Simulation summary

LDA predicts that C2H12F6N2Si [C2/c] has a calculated lowest direct band-gap energy E_dir of 6.930 eV.
r2SCAN gives MgSc₂ZrO₆ [R3, no. 146] a calculated lowest direct band-gap energy E_dir of 4.944 eV.
HSE06 predicts that Pb₄Sn₂Se₅Te [P3m1, no. 156] has a calculated lowest direct band-gap energy E_dir of 0.338 eV.
DD-RSH-CAM+SOC predicts that Al₂Ga₄SbPAs₄ [Cm, no. 8] has a calculated lowest direct band-gap energy E_dir of 1.301 eV.
evGW0@r2SCAN gives V₂O₅ (vanadia) [C2/c, no. 15] (keeping the Ta₂O₅ lattice) a calculated lowest direct band-gap energy E_dir of 3.250 eV. Experiment gives unstrained V2O5 (Pmmn) a smallest direct gap of 2.3 eV (powder, diffuse reflectance).
DD-PBE0+SOC predicts that CO₂ (carbon dioxide) [Pnma, no. 62] has a calculated lowest direct band-gap energy E_dir of 11.96 eV.
DD-RSH-CAM gives BiBr₂I [C2/m, no. 12] a calculated lowest direct band-gap energy E_dir of 3.868 eV.
r2SCAN+rVV10 predicts that Bi₄SSeTe₄ [R3m, no. 160] (ε_[11-20] = +2%, uniaxial) has a calculated lowest direct band-gap energy E_dir of 0.267 eV.
DSH gives Ga5Al3Se7S [P3m1] (at 1 GPa) a calculated lowest direct band-gap energy E_dir of 2.200 eV.
HSE06 gives Cd₃Hg₂ZnTe₆ [P3m1, no. 156] a calculated lowest direct band-gap energy E_dir of 0.754 eV.
MS2 gives Ba₃GeO₅ [P-43m, no. 215] a calculated lowest direct band-gap energy E_dir of 2.638 eV.
DD-RSH-CAM predicts that FrRbK₂Cl₄ [P2/m, no. 10] (keeping the CsRbK₂Cl₄ lattice) has a calculated lowest direct band-gap energy E_dir of 8.297 eV and a median of the energy distribution of optical transitions of 14.34 eV.
evGW0@r2SCAN predicts that C6H3Cl2NO2 [P21/m] (at 6 GPa) has a calculated lowest direct band-gap energy E_dir of 4.740 eV.
r2SCAN+D4 predicts that kawazulite (Bi₂Te₂Se) (+1.5% uniaxial deformation along [1-100], cell otherwise fixed) has a calculated lowest direct band-gap energy E_dir of 0.463 eV. Experiment gives Bi2Te2Se (R-3m) a band gap of 0.3 eV (n-type).
HSE06 predicts that Ba₃As₂N [P-62m, no. 189] has a calculated lowest direct band-gap energy E_dir of 0.906 eV.
DD-PBE0 gives C₃₄H₂₂S₄ [C2/m, no. 12] (at 0.5 gigapascals) (remark: doubtful: the k-mesh, or the interpolation on it, may be too coarse) a calculated lowest direct band-gap energy E_dir of 1.580 eV.
HSE06 predicts that Li₂Si₃O₇ (lithium trisilicate) [Pbcm, no. 57] (ε_[100] = -0.8%, uniaxial) has a calculated lowest direct band-gap energy E_dir of 7.260 eV, a strain energy of 0.214 meV/atom and a uniaxial stress (tension positive) of -0.713 GPa.
HSE06 predicts that Na₂ScSbS₄ [P2/m, no. 10] has a calculated lowest direct band-gap energy E_dir of 2.253 eV.
r2SCAN gives BeSe (beryllium selenide) [P6₃/mmc, no. 194] (at 8 gigapascals) a calculated lowest direct band-gap energy E_dir of 3.117 eV. As measured, BeSe (zincblende, F-43m) at ambient pressure has a smallest direct gap of 5.5 eV (direct gap at zone centre).
mBJ predicts that CsAgCdS₂ [I-4m2, no. 119] has a calculated lowest direct band-gap energy E_dir of 2.058 eV. In the lab, CsAgCdS2 (alloy, I4/mmm) shows a band gap of 2.42 eV (diffuse reflectance).
HSE06 predicts that LiTaO3 [Pnma] (at 3 GPa) has a calculated lowest direct band-gap energy E_dir of 4.349 eV and a hole effective mass mh* harmonically averaged over directions of 2.547 mₑ. When LiTaO3 (R3c) at ambient pressure is measured, the smallest direct gap is 4.9 eV (298 K).
HISS+SOC gives Ag₂ZnGeS₂Se₂ [Fmm2, no. 42] a calculated lowest direct band-gap energy E_dir of 1.466 eV.
GW (G₀W₀@r2SCAN) gives C₆Cl₄O₂ [P2₁/c, no. 14] (biaxially strained by +1.5% in the (001) plane, cell otherwise fixed) a calculated lowest direct band-gap energy E_dir of 4.337 eV.
PBEsol predicts that MgZn₆Te₇ [R3m, no. 160] has a calculated lowest direct band-gap energy E_dir of 1.248 eV.